corundum-type Mg<sub>4</sub>Ta<sub>2</sub>O<sub>9</sub> (#165) / r2SCAN / magnetic moment: 0.00 μB/atom
high-pressure δ-V<sub>2</sub>O<sub>5</sub> / r2SCAN / bulk modulus: 134 GPa / shear modulus: 65 GPa / Young's modulus: 167 GPa [observed: V2O5 (Pmmn): bulk modulus = 50 GPa]
ScReSi (#189) / r2SCAN / density: 9.09 g/cm³ / cohesive energy: 6.05 eV/atom / states at Fermi level: 0.80 per eV per atom
CaB<sub>2</sub>O<sub>4</sub> (#5) / r2SCAN / volume: 9.1 Å³/atom [observed: CaB2O4 (Pccn): volume = 10.35 Å³/atom (diffraction)]
Tl3Hf2Br9 (P63/m) / rev-vdW-DF2 / formation energy: -1.12 eV/atom
LiRaSeF (#129) / HSE06 / magnetic moment: 0.00 μB/atom
TlCrCl<sub>3</sub> (#15) / r²SCAN+U+rVV10 / energy above competing phases: -13 meV/atom
CsAu<sub>2</sub>Sb (#129) / r²SCAN+rVV10 / volume: 33.4 Å³/atom